First-principles data

NbW₂CrP₂ (P4mm), Hf-for-Nb substitution, site fraction 1/4
functional: DFT-PBE
unit cell dimension a: 3.198 Å
cell length c: 8.667 Å
change in cell volume per atom: 1.067 %

CsHgSbSe₃ (Cmc2₁)
functional: DFT (LDA)
unit cell dimension a: 4.219 Å
lattice constant b: 15.24 Å
cell length c: 11.10 Å
density ρ: 6.439 g cm⁻³
average nearest-neighbor distance ⟨d_NN⟩: 2.776 Å
average bond length from Se to its 3 closest atoms: 2.764 Å

simple cubic Ge (Pm3̄m), substitutional Si, site fraction 1/32
functional: DFT-r2SCAN
unit cell dimension a: 2.674 Å
⟨d_NN⟩ (dopant site, 6-fold coordination): 2.592 Å
change in cell volume per atom: -0.489 %

MgSn₂O₃ (P2₁/m), Sb-for-Mg substitution, site fraction 1/4
functional: DFT-PBE
unit cell dimension a: 6.333 Å
lattice constant b: 3.822 Å
cell length c: 9.163 Å
⟨d_NN⟩ (dopant site, 4-fold coordination): 2.124 Å
change in cell volume per atom: -3.304 %

Zr5SiSb3 (P63/mcm)
functional: DFT (LDA)
unit cell dimension a: 8.497 Å
cell length c: 5.735 Å
density ρ: 7.867 g cm⁻³
average nearest-neighbor distance ⟨d_NN⟩: 2.788 Å
average bond length from Si to its 8 closest atoms: 2.697 Å
observed: a = 8.569, c = 5.793 Å (Mn5Si3 type, Si-filled)

B₂PSb (P4̄m2)
functional: DFT-PBEsol
unit cell dimension a: 3.429 Å
cell length c: 4.912 Å
density ρ: 5.011 g cm⁻³
average nearest-neighbor distance ⟨d_NN⟩: 2.064 Å
average bond length from P to its 4 closest atoms: 2.015 Å

6H-SiC (P6₃mc), Al-for-Si substitution (site 1 of 3), site fraction 1/24
functional: DFT-PBE
unit cell dimension a: 3.099 Å
cell length c: 15.25 Å
⟨d_NN⟩ (dopant site, 4-fold coordination): 1.986 Å
change in cell volume per atom: 0.684 %

Mg₅ZnO₆ (Cmmm)
functional: DFT-PBEsol
unit cell dimension a: 4.222 Å
lattice constant b: 12.67 Å
cell length c: 4.221 Å
density ρ: 4.163 g cm⁻³
average nearest-neighbor distance ⟨d_NN⟩: 2.102 Å
minimum atomic pair distance r_min: 2.094 Å

C, substitutional As in a sheet, site fraction 1/32
functional: DFT-PBEsol
unit cell dimension a: 2.471 Å
thickness excluding van der Waals radii: 1.622 Å
⟨d_NN⟩ (dopant site, 3-fold coordination): 1.893 Å
change in the in-plane area per atom: 0.946 %

Sb₂Se₂Te (R3̄m)
functional: r2SCAN+D3(BJ)
unit cell dimension a: 4.114 Å
cell length c: 29.42 Å
density ρ: 6.114 g cm⁻³
average nearest-neighbor distance ⟨d_NN⟩: 2.874 Å
mean layer spacing: 9.805 Å
observed: a = 4.12, c = 29.5 Å (hexagonal, single crystal, approximate, end of single-phase solid solution range)

PtNiSi (F4̄3m), Cu-for-Pt substitution, site fraction 1/8
functional: DFT-PBEsol
unit cell dimension a: 5.465 Å
⟨d_NN⟩ (dopant site, 4-fold coordination): 2.347 Å
change in cell volume per atom: -0.747 %

Ge₂PBr (Pmn2₁)
functional: rev-vdW-DF2
unit cell dimension a: 3.768 Å
lattice constant b: 11.03 Å
cell length c: 4.511 Å
density ρ: 4.537 g cm⁻³
average nearest-neighbor distance ⟨d_NN⟩: 2.501 Å
mean layer spacing: 11.03 Å

γ-Y₂Si₂O₇
functional: DFT-PBEsol
unit cell dimension a: 4.720 Å
lattice constant b: 10.82 Å
cell length c: 5.566 Å
density ρ: 4.066 g cm⁻³
average nearest-neighbor distance ⟨d_NN⟩: 1.751 Å
β (conventional cell): 95.99 °
observed: density = 4.04 g/cm³ (γ, theoretical (X-ray) density)

SnSe (I4/mmm), at a (001) biaxial strain of +0.75%
functional: rev-vdW-DF2
unit cell dimension a: 4.293 Å
cell length c: 6.020 Å

SnHfO₄ (Cmmm)
functional: DFT-r2SCAN
unit cell dimension a: 6.768 Å
lattice constant b: 6.819 Å
cell length c: 3.197 Å

BN, Si-for-B substitution in a sheet, site fraction 1/16
functional: DFT (LDA)
unit cell dimension a: 2.499 Å
thickness excluding van der Waals radii: 1.153 Å
⟨d_NN⟩ (dopant site, 3-fold coordination): 1.705 Å
change in the in-plane area per atom: 0.929 %

TiMo3S4Te4 (P3m1)
functional: PBE+D3(BJ)
unit cell dimension a: 3.342 Å
cell length c: 25.73 Å

NbWTe₄ (P6̄m2), Ta-for-Nb substitution, 25% Ta-doped
functional: rev-vdW-DF2
remark: doubtful: the cells may differ in a second way, such as a distortion that only some of them made, so their differences needn't come from the stated change
unit cell dimension a: 3.601 Å
cell length c: 13.94 Å
⟨d_NN⟩ (dopant site, 6-fold coordination): 2.781 Å
change in cell volume per atom: 0.344 %

Sr₂NiTeO₆ (I4/m)
functional: DFT-PBEsol
remark: not the ground state
unit cell dimension a: 5.514 Å
cell length c: 8.071 Å

GeSiCSn (R3m)
functional: DFT-PBE
unit cell dimension a: 3.770 Å
cell length c: 18.58 Å
density ρ: 5.041 g cm⁻³
average nearest-neighbor distance ⟨d_NN⟩: 2.114 Å
minimum atomic pair distance r_min: 1.902 Å

rocksalt PbTe (Fm3̄m)
functional: DFT-PBEsol
unit cell dimension a: 6.429 Å
density ρ: 8.367 g cm⁻³
average nearest-neighbor distance ⟨d_NN⟩: 3.215 Å
minimum atomic pair distance r_min: 3.215 Å
observed: a = 6.46 Å (single crystal, 300 K), density = 8.2459 g/cm³ (cubic)

AlTaO₄ (C2/m)
functional: DFT-PBEsol
unit cell dimension a: 12.17 Å
lattice constant b: 3.785 Å
cell length c: 6.458 Å
density ρ: 6.376 g cm⁻³
average nearest-neighbor distance ⟨d_NN⟩: 1.868 Å
β (conventional cell): 107.7 °
observed: a = 12.135, b = 3.776, c = 6.449 Å (database entry for the structure in Z. Anorg. Allg. Chem. 596, on the paper's own axes); AlTaO4 (alumotantite, Pbcn): density = 7.47 g/cm³

SrSnO₃ (Imma), Cl-for-O substitution (4-fold site), 8.33% Cl-doped
functional: DFT-PBEsol
unit cell dimension a: 6.008 Å
lattice constant b: 8.111 Å
cell length c: 5.971 Å
⟨d_NN⟩ (dopant site, 2-fold coordination): 2.505 Å
change in cell volume per atom: 9.203 %

NbWAlC (P6₃mc), Pb-for-Al substitution, site fraction 1/8
functional: DFT-r2SCAN
unit cell dimension a: 3.075 Å
cell length c: 13.74 Å
⟨d_NN⟩ (dopant site, 12-fold coordination): 2.983 Å
change in cell volume per atom: 1.851 %

ordered In₀.₅Ga₀.₅S (R3m)
functional: PBE+D3(BJ)
unit cell dimension a: 3.728 Å
cell length c: 23.59 Å
density ρ: 4.362 g cm⁻³
average nearest-neighbor distance ⟨d_NN⟩: 2.445 Å
mean layer spacing: 7.864 Å

tetragonal rutile VO₂, Cr-for-vanadium substitution, 25% Cr-doped
functional: DFT-PBE
unit cell dimension a: 4.566 Å
cell length c: 2.856 Å
⟨d_NN⟩ (dopant site, 6-fold coordination): 1.948 Å
change in cell volume per atom: -0.259 %

Ti₃IrSi₄ (Pm), Ga-for-Si substitution (site 1 of 4), 12.5% Ga-doped
functional: DFT-r2SCAN
unit cell dimension a: 4.909 Å
lattice constant b: 3.812 Å
cell length c: 6.202 Å
⟨d_NN⟩ (dopant site, 9-fold coordination): 2.635 Å
change in cell volume per atom: 0.932 %

MnNiP (P-62m), S substituting for P (next to 6 Mn and 3 Ni), 1 in 9
functional: DFT-PBE
unit cell dimension a: 5.864 Å
cell length c: 3.474 Å
⟨d_NN⟩ (dopant site, 9-fold coordination): 2.435 Å
change in cell volume per atom: 0.702 %

NbWO₄, thin film exposing the (100) face, ~11 Å slab cut parallel to the {110} planes of the tetragonal parent structure
functional: DFT-PBE
unit cell dimension a: 2.797 Å
lattice constant b: 7.099 Å
average nearest-neighbor distance ⟨d_NN⟩: 1.974 Å
thickness excluding van der Waals radii: 9.886 Å

LaYAl₂O₆ (R32), Pb-for-Al substitution, site fraction 1/8
functional: DFT-PBEsol
unit cell dimension a: 5.398 Å
cell length c: 13.17 Å
⟨d_NN⟩ (dopant site, 6-fold coordination): 2.222 Å
change in cell volume per atom: 5.950 %

Co₅Pd₂ (C2/m)
functional: DFT-PBE
unit cell dimension a: 4.531 Å
lattice constant b: 2.612 Å
cell length c: 14.73 Å
density ρ: 9.719 g cm⁻³
average nearest-neighbor distance ⟨d_NN⟩: 2.499 Å
average bond length from Pd to its 12 closest atoms: 2.645 Å

MnFe₅Se₆ (P3̄m1), In-for-Fe substitution (site 2 of 3), 6.67% In-doped
functional: DFT (LDA)
remark: doubtful
unit cell dimension a: 3.654 Å
cell length c: 15.12 Å
⟨d_NN⟩ (dopant site, 8-fold coordination): 2.652 Å
change in cell volume per atom: 7.303 %